Computed values

lithium beryllium chloride (LiBeCl3) (C2/m) / r2SCAN0 / mean atomic volume: 21 Å^3/atom
copper cadmium indium selenide (CuCd2InSe4) (Cm) / r2SCAN+rVV10 / mean atomic volume: 26 Å^3/atom
potassium lithium scandium phosphide (K2LiScP2) (Pccm) / HSEsol / mean atomic volume: 25 Å^3/atom
cesium barium calcium fluoride (CsBa2CaF7) (P4/mbm) / r²SCAN / mean atomic volume: 18 Å^3/atom
intermetallic Ca2CoNi2Rh (C2/m) / r²SCAN / mean atomic volume: 16 Å^3/atom
NO3Cl (P21) / r2SCAN+D4 / mean atomic volume: 16 Å^3/atom
CaSiB3 (I41/amd) / r²SCAN / mean atomic volume: 13 Å^3/atom
intermetallic Li2PtPb (F-43m) / r²SCAN / mean atomic volume: 17 Å^3/atom
tantalum niobium nitride (Ta2NbN3) (P-62m) / r²SCAN / mean atomic volume: 11 Å^3/atom
LiCo2O4 spinel / r2SCAN+rVV10 / mean atomic volume: 9 Å^3/atom
Mn2Ni2GeSe (P-4m2) / r²SCAN / mean atomic volume: 15 Å^3/atom
Sc5Mg2Rh2Cd3 (F-43m), no spin / r²SCAN / mean atomic volume: 21 Å^3/atom
anatase-type zirconia (I41/amd) / r²SCAN / mean atomic volume: 14 Å^3/atom; vs measured: ZrO2 (P21/c): volume 11.73 Å³/atom (298 K, diffraction)
NiAsP (Cc) / r²SCAN / mean atomic volume: 16 Å^3/atom
YFe2H5 (P4/nmm) / r²SCAN / mean atomic volume: 8 Å^3/atom
Li2TiGeO5 (Aem2) / r²SCAN / mean atomic volume: 11 Å^3/atom